Calculated properties

Experimentally, undoped CuGaO2 (R-3m) has a band gap of 2.55 eV (powder, optical absorption). Calculations on Nb replacing Ga in delafossite copper(I) gallium oxide [R-3m] (25% Nb) with HISS (remark: doubtful: the cells may differ in a second way, such as a distortion that only some of them made, so their differences needn't come from the stated change) yield a theoretical largest Eg near the Fermi energy of 1.344 eV and a theoretical energy separation between the highest filled and lowest empty states of 1.192 eV.

Calculations on C5Si4Sn [R3m] with vdW-DF yield a theoretical largest Eg near the Fermi energy of 1.050 eV and a theoretical energy separation between the highest filled and lowest empty states of 1.050 eV.

With DSH, we obtain for Al2BeN4Si [I-42m] a theoretical largest Eg near the Fermi energy of 5.643 eV and a theoretical energy separation between the highest filled and lowest empty states of 5.643 eV.

Calculations on Cu replacing Cd in Cd3Zn4Se7 (cadmium zinc selenide) [R3] (1 in 6) with HSE06 yield a theoretical largest Eg near the Fermi energy of 1.242 eV, a theoretical energy separation between the highest filled and lowest empty states of 0.415 eV, a total magnetization of the cell of 1 Bohr magnetons and a maximum local spin moment of 0.440 Bohr magnetons.

With PBEsol, we obtain for Pb substituting for Si (site 11 of 11) in Ge5Si11 [Cm] (1 in 22) a theoretical largest Eg near the Fermi energy of 0.280 eV and a theoretical energy separation between the highest filled and lowest empty states of 0.280 eV.

With r²SCAN, we obtain for a neutral Ca vacancy defect in AsCa2I [R-3m] (28-atom cell) a theoretical largest Eg near the Fermi energy of 1.498 eV and a theoretical energy separation between the highest filled and lowest empty states of 0.454 eV.

With HSE06, we obtain for a 2D sheet of Sn2NiF6 (tin nickel fluoride) a theoretical largest Eg near the Fermi energy of 4.773 eV, a theoretical energy separation between the highest filled and lowest empty states of 4.773 eV and a maximum local spin moment of 1.793 Bohr magnetons.

Calculations on S replacing N (next to 1 In and 5 Sc) in Sc2InN3 (scandium indium nitride) [P4/mmm] (1 in 24) with r²SCAN yield a theoretical largest Eg near the Fermi energy of 0.525 eV and a theoretical energy separation between the highest filled and lowest empty states of 0.000 eV.

Experiment gives undoped Mg3V2O8 (Cmce) an optical gap of 3.85 eV (fundamental absorption boundary, optical absorption). With evGW0@r²SCAN, we obtain for Nb replacing vanadium in magnesium orthovanadate (Mg3V2O8) [Cmce] (1 in 4) a theoretical largest Eg near the Fermi energy of 6.721 eV and a theoretical energy separation between the highest filled and lowest empty states of 6.721 eV.

Calculations on Ti replacing Hf in a sheet of hafnium(IV) sulfide (HfS2) (6.25% Ti) with PBEsol yield a theoretical largest Eg near the Fermi energy of 0.910 eV and a theoretical energy separation between the highest filled and lowest empty states of 0.910 eV.

In the lab, undoped Mg2Ge (Fm-3m) shows a band gap of 0.54 eV (polycrystal). Calculations on Se replacing Ge in antifluorite dimagnesium germanide [Fm-3m] (1 in 16) with HSE06 yield a theoretical largest Eg near the Fermi energy of 0.263 eV.

Calculations on As2Sn2Te5 [P-3m1] with HSEsol yield a theoretical largest Eg near the Fermi energy of 0.282 eV and a theoretical energy separation between the highest filled and lowest empty states of 0.282 eV.

In experiments on undoped SrTiO3 (perovskite, I4/mcm), the band gap is 3.22 eV (single crystal, 8 K, photoluminescence). Calculations on Li replacing Ti in tetragonal strontium titanium trioxide (1 in 8) with r²SCAN+rVV10 (remark: doubtful: the moment doesn't fit the electron count, so bands are partly filled on this k-mesh) yield a theoretical largest Eg near the Fermi energy of 2.230 eV and a theoretical energy separation between the highest filled and lowest empty states of 0.000 eV.

Calculations on a neutral Al vacancy defect (site 1 of 5) in Al5As4N [Cm] (30-atom cell) with DD-r²SCANH (remark: doubtful: the moment doesn't fit the electron count, so bands are partly filled on this k-mesh) yield a theoretical largest Eg near the Fermi energy of 0.455 eV, a theoretical energy separation between the highest filled and lowest empty states of 0.000 eV, a total magnetization of the cell of 1.5 Bohr magnetons and a maximum local spin moment of 0.356 Bohr magnetons.

With DD-r²SCANH, we obtain for a neutral H interstitial defect in Cl4GeMn [C2/m] (36-atom cell) a theoretical largest Eg near the Fermi energy of 4.066 eV, a theoretical energy separation between the highest filled and lowest empty states of 0.885 eV, a total magnetization of the cell of 29 Bohr magnetons and a maximum local spin moment of 4.594 Bohr magnetons.

When YInO3 (P63cm) is measured, the band gap is 3.8 eV (powder, diffuse reflectance edge). Calculations on h-yttrium indate with HSE06 yield a theoretical largest Eg near the Fermi energy of 3.600 eV and a theoretical energy separation between the highest filled and lowest empty states of 3.600 eV.